Within PET-OMat-S (machine-learned potential), NiSi2 (space group Fm-3m) (+2.4% uniaxial strain along [001]) (remark: without LO-TO splitting) is found to have a highest-frequency Γ mode without LO–TO splitting of 301 cm^-1. ZnCdTe2 (space group P-4m2) (uniaxially strained by +0.8% along [001]) was studied in PBE (remark: without LO-TO splitting), where its highest-frequency Γ mode without LO–TO splitting equals 161 cm^-1. When GaP (zincblende, F-43m) is measured, the highest zone-centre phonon is 365 cm⁻¹ (quoted experimental phonon frequency). wurtzite GaP was studied in r2SCAN+D3(BJ)-ATM (remark: without LO-TO splitting), where its highest-frequency Γ mode without LO–TO splitting equals 380 cm^-1. Co2TiZrAs2 (space group P-4m2) was studied in LDA (remark: without LO-TO splitting), where its highest-frequency Γ mode without LO–TO splitting equals 305 cm^-1. Within PBEsol, Al2InBP4 (space group P3m1) (uniaxially strained by +1.5% along [0001]) (remark: without LO-TO splitting) is found to have a highest-frequency Γ mode without LO–TO splitting of 662 cm^-1. Within SevenNet-l3i5+D3(BJ) (machine-learned potential), a nanosheet of ZrNBr (remark: without LO-TO splitting) is found to have a highest-frequency Γ mode without LO–TO splitting of 620 cm^-1. Within rigid-ion Morse (force field), Zr2SrCaO6 (space group Cmmm) (remark: without LO-TO splitting) is found to have a highest-frequency Γ mode without LO–TO splitting of 880 cm^-1. ScSbO4 (space group I41/amd) was studied in LDA (remark: without LO-TO splitting), where its highest-frequency Γ mode without LO–TO splitting equals 812 cm^-1. Ge4SSe2Te (space group Pm) (+2.25% biaxial strain in the (001) plane) was studied in rVV10 (remark: without LO-TO splitting), where its highest-frequency Γ mode without LO–TO splitting equals 276 cm^-1. Experimentally, Si0.75Ge0.25 (diamond-type random alloy, Fd-3m) has a highest zone-centre phonon of 502 cm⁻¹ (film, 300 K, Raman scattering). Within PBEsol, GeSi3 (space group P-6m2) ((11-20) biaxial strain, ε∥ = +1.5%, ε⊥ = 0) (remark: without LO-TO splitting) is found to have a highest-frequency Γ mode without LO–TO splitting of 479 cm^-1. In2GaAsSb2 (space group P3m1) was studied in r2SCAN (remark: without LO-TO splitting), where its highest-frequency Γ mode without LO–TO splitting equals 213 cm^-1. Within PET-OMat-S (machine-learned potential), Mg2Cd4S3Se3 (space group P3m1) (remark: without LO-TO splitting) is found to have a highest-frequency Γ mode without LO–TO splitting of 345 cm^-1. In the lab, AlN (F-43m) shows a highest zone-centre phonon of 646 cm⁻¹ (film, infrared spectroscopic ellipsometry). Within PBE, AlN (space group Fm-3m) (remark: without LO-TO splitting) is found to have a highest-frequency Γ mode without LO–TO splitting of 452 cm^-1. VHfNa2O4 (space group P4/mmm) was studied in PET-OMat-S (machine-learned potential) (remark: without LO-TO splitting), where its highest-frequency Γ mode without LO–TO splitting equals 544 cm^-1. MgCdScGa3O8 (space group R3m) was studied in SevenNet-l3i5 (machine-learned potential) (remark: without LO-TO splitting), where its highest-frequency Γ mode without LO–TO splitting equals 671 cm^-1. Al2GaInP4 (space group R3m) (ε_biax = -3% in the (0001) plane) was studied in GFN1-xTB (tight binding) (remark: without LO-TO splitting), where its highest-frequency Γ mode without LO–TO splitting equals 419 cm^-1. In5P2As2Sb (space group I-4m2) was studied in PET-OMAD-S+D3(BJ) (machine-learned potential) (remark: without LO-TO splitting), where its highest-frequency Γ mode without LO–TO splitting equals 314 cm^-1. As measured, Ga2O3 (corundum, R-3c) has a highest zone-centre phonon of 686.7 cm⁻¹ (film, Raman scattering). α-Ga2O3 (space group R-3c) (ε_biax = -2.4% in the (0001) plane) was studied in r2SCAN (remark: without LO-TO splitting), where its highest-frequency Γ mode without LO–TO splitting equals 733 cm^-1. Within MACE-MPA-0 (machine-learned potential), HfGeN2 (space group P4/nmm) (remark: without LO-TO splitting) is found to have a highest-frequency Γ mode without LO–TO splitting of 524 cm^-1. AlIr2Mg (space group Fm-3m) was studied in r2SCAN (remark: without LO-TO splitting), where its highest-frequency Γ mode without LO–TO splitting equals 370 cm^-1. Within MACE-MPA-0 (machine-learned potential), PbB2GeO6 (space group R-3) (remark: without LO-TO splitting) is found to have a highest-frequency Γ mode without LO–TO splitting of 1163 cm^-1. Within SevenNet-l3i5 (machine-learned potential), InNO4 (space group P3221) (remark: without LO-TO splitting) is found to have a highest-frequency Γ mode without LO–TO splitting of 1047 cm^-1. PbSi7C4Ge4 (space group P3m1) was studied in SevenNet-l3i5 (machine-learned potential) (remark: without LO-TO splitting), where its highest-frequency Γ mode without LO–TO splitting equals 810 cm^-1. Within PBEsol, Ta2O4S (space group C2/m) (remark: without LO-TO splitting) is found to have a highest-frequency Γ mode without LO–TO splitting of 933 cm^-1. Within PBE, BiAs (space group R3m) (remark: without LO-TO splitting) is found to have a highest-frequency Γ mode without LO–TO splitting of 154 cm^-1. MgK6Te4 (space group P63mc) was studied in PET-MAD-S 1.6 (machine-learned potential) (remark: without LO-TO splitting), where its highest-frequency Γ mode without LO–TO splitting equals 244 cm^-1. Experimentally, unstrained GeO2 (rutile, P42/mnm) has a highest zone-centre phonon of 870 cm⁻¹ (single crystal, B2g, Raman). Within rigid-ion Morse (force field), rutile GeO2 (space group P42/mnm) (+1.6% uniaxial strain along [100], other dimensions held) (remark: without LO-TO splitting) is found to have a highest-frequency Γ mode without LO–TO splitting of 952 cm^-1. Cd4HgS3Se2 (space group R3m) was studied in MACE-MPA-0 (machine-learned potential) (remark: without LO-TO splitting), where its highest-frequency Γ mode without LO–TO splitting equals 265 cm^-1. Within PBE+D3(BJ), BiTeCl (space group P63mc) (ε_biax = -0.8% in the (0001) plane) (remark: without LO-TO splitting) is found to have a highest-frequency Γ mode without LO–TO splitting of 197 cm^-1. Within PET-OMat-S (machine-learned potential), CoLi2Cl4 (space group Cmmm) (uniaxially strained by +1.6% along [100]) (remark: without LO-TO splitting) is found to have a highest-frequency Γ mode without LO–TO splitting of 322 cm^-1. YLaS3 (space group P3m1) (uniaxially strained by +1.2% along [0001]) was studied in PBE (remark: without LO-TO splitting), where its highest-frequency Γ mode without LO–TO splitting equals 280 cm^-1. In experiments on Ge (Fd-3m), the highest zone-centre phonon is 301 cm⁻¹ (Raman spectroscopy). Within PBEsol, 4H-Ge (remark: without LO-TO splitting) is found to have a highest-frequency Γ mode without LO–TO splitting of 283 cm^-1.